DFT results

| Compound | Space group | Case | Functional | Remark | Result | experimental value |
|---|---|---|---|---|---|---|
| Mo$_{3}$V$_{3}$Si$_{2}$ | R32 | - | DFT (r2SCAN) | - | formation energy -0.52 eV atom⁻¹ | - |
| ScNiCoIn | F-43m | on the lattice of ScIrCoIn | DFT (r2SCAN) | - | total magnetic moment per atom 0.30 Bohr magnetons per atom | - |
| TiNb2C2 | R-3m | - | DFT (PBEsol) | - | volume 12.3 A^3/atom | - |
| KHS | R3m | - | hybrid DFT (HSE06) | - | theoretical band gap 4.39 eV | - |
| ordered AlP$_{0.8}$Sb$_{0.2}$ | I$\bar{4}$ | - | MGGAC | doubtful | electron band mass 0.33 mₑ | - |
| Ta4RuCo | I422 | - | DFT (PBEsol) | without LO-TO splitting | highest optical phonon frequency at Γ 316 cm⁻¹ | - |
| GaLi$_{2}$BO$_{4}$ | I$\bar{4}$ | - | DFT (r2SCAN) | - | formation energy -2.36 eV atom⁻¹ | - |
| GaNaP$_{2}$Se$_{3}$S$_{3}$ | P1 | - | r²SCAN+D3(BJ) | - | reciprocal of the direction-averaged inverse hole effective mass 1.127 mₑ | - |
| Ga$_{6}$PtCa | P4/mmm | - | DFT (PBEsol) | without LO-TO splitting | highest optical phonon frequency at Γ 257 cm⁻¹ | - |
| Cu2Al7 | P-31m | - | hybrid DFT (HSE06) | doubtful | density of states within about 0.2 eV of the Fermi energy 0.263 states/eV per atom | - |
| ordered ZnS$_{0.25}$Te$_{0.75}$ | Pmm2 | - | DFT (PBEsol) | - | formation energy -0.47 eV atom⁻¹ | - |
| MgRhCuIn | Pmmm | - | DFT (PBEsol) | - | Hill-averaged Poisson ratio 0.366; polycrystalline P-wave velocity 4.565 km s⁻¹; shear sound speed (polycrystalline) 2.099 km s⁻¹; Θ$_{D}$ (elastic) 282.7 K | - |
| B$_{4}$As$_{3}$P | P$\bar{4}$3m | - | PET-OMat-S (machine-learned potential) | - | polycrystalline P-wave velocity 8.077 km s⁻¹; shear sound speed (polycrystalline) 5.222 km s⁻¹; Θ$_{D}$ (elastic) 718.2 K | - |
| NbBiBa$_{2}$O$_{6}$ | R$\bar{3}$ | biaxially strained by +2% in the (0001) plane, cell otherwise fixed | r²SCAN+D3(BJ)-ATM | - | theoretical band gap 2.52 eV | NbBiBa2O6 (double perovskite, R-3): band gap = 2.8 eV (film, 300 K, UV-vis-NIR absorption) |
| RbB$_{2}$NbO$_{6}$ | R$\bar{3}$ | - | DFT (PBEsol) | - | K$_{0}$ 50 GPa | - |
| TaTi2C | P63/mmc | on the lattice of TaMo2C | WC | - | density of states within about 0.2 eV of the Fermi energy 0.886 states/eV per atom | - |
| ordered Mg$_{0.5}$Cd$_{0.25}$Hg$_{0.25}$S$_{0.75}$Se$_{0.25}$ | Pm | - | DFT (PBEsol) | - | K$_{0}$ 56 GPa | - |
| Ti$_{2}$Hf$_{2}$CN$_{3}$ | Pmm2 | - | DFT (PBEsol) | without LO-TO splitting | highest optical phonon frequency at Γ 665 cm⁻¹ | - |
| hR24-WB$_{3}$ | - | - | vdW-DF3-opt2 | - | density of states within about 0.2 eV of the Fermi energy 0.103 states/eV per atom | - |
| In2Ga2Se3Te | R3m | - | r²SCAN+D3(BJ) | - | unit-cell parameter a 3.969 angstrom; lattice parameter c 50.02 angstrom; density 5.355 g/cm3; nearest-neighbor distance averaged over all atoms 2.568 angstrom | - |
| NbAg$_{3}$SeTe$_{3}$ | R3m | - | DFT (r2SCAN) | - | formation energy -0.26 eV atom⁻¹ | - |
| La3In2 | Immm | -3.6% biaxial strain in the (010) plane | PET-OMAD-S (machine-learned potential) | - | lowest zone-centre optic mode frequency (negative when imaginary) -34.40 cm⁻¹ | - |
| Ag2CuSn | P4/mmm | on the lattice of Pd2CuSn | DFT (r2SCAN) | - | in-plane ρ$_{0}$ × λ (⊥ c) 9.131 10⁻¹⁶ Ω m²; ρλ product along [001] 8.661 10⁻¹⁶ Ω m² | - |
| α-Sn | Fd-3m | +1% biaxial strain in the (110) plane | LAK | - | volume 38.6 A^3/atom | unstrained Sn (Fd-3m): volume = 34.19 Å³/atom (diffraction) |
| Mn2CoZn | P4mm | at 10 GPa | PET-OMat-S (machine-learned potential) | without LO-TO splitting | highest optical phonon frequency at Γ 277 cm⁻¹ | - |
| In2SeI4 | I4/mmm | - | DFT (LDA) | - | volume 35.7 A^3/atom | - |
| AgCuCdSnSe3S | P1 | - | DFT (PBEsol) | - | Hill-averaged shear modulus G$_{H}$ 17.96 GPa; Hill Young's modulus E$_{H}$ 48.97 GPa; highest zone-center phonon frequency of the computed cell 294.0 cm⁻¹; ΔE$_{mix}$ vs. I$\bar{4}$ AgCuCdSnSe$_{4}$ and I$\bar{4}$ AgCuCdSnS$_{4}$ 1.164 meV/atom; Hill-averaged Poisson ratio 0.363; polycrystalline P-wave velocity 3.845 km s⁻¹ | - |
| ordered SnTe$_{0.75}$Se$_{0.25}$ | C2 | - | DFT (r2SCAN) | - | density 6.082 g/cm3; nearest-neighbor distance averaged over all atoms 3.052 angstrom; unit-cell parameter a 5.911 angstrom; unit-cell parameter b 14.68 angstrom; lattice parameter c 5.894 angstrom; β angle of the conventional unit cell 90.81 deg | - |
| Ga$_{6}$PAs$_{4}$Sb | P3m1 | - | PET-OMAD-S (machine-learned potential) | - | orientation-averaged phonon thermal conductivity at 300 K 15.12 W/(m·K); lattice thermal conductivity perpendicular to the c axis at 300 K 17.65 W/(m·K); κ$_{L}$ along the c axis at 300 K 10.07 W/(m·K); direction-averaged lattice contribution to the thermal conductivity at 300 K with every element isotopically pure 15.37 W/(m·K) | - |
| Al$_{2}$Ir$_{3}$Mn | P$\bar{3}$m1 | - | PBEsol+DMFT | - | largest long-lived d-shell local moment in the paramagnetic state 3.713 μ_B; highest instantaneous on-site magnetic moment of the d electrons 3.853 μ_B | - |
| zinc blende InP | F$\bar{4}$3m | ε$_{biax}$ = +1% in the (110) plane | DFT (r2SCAN) | - | strain energy E$_{s}$ 2.155 meV/atom; average in-plane normal stress (+ tensile, − compressive) 1.329 GPa | - |
| Pb2SiO4 | I4/mmm | - | DFT (r2SCAN) | - | lowest zone-centre optic mode frequency (negative when imaginary) -89.55 cm⁻¹; direction-averaged optical dielectric constant 5.988; mean long-wavelength refractive index 2.447; Δn (n$_{e}$ − n$_{o}$) -0.257 | Pb2SiO4 (amorphous): refractive index = 2.096 (at 589 nm) |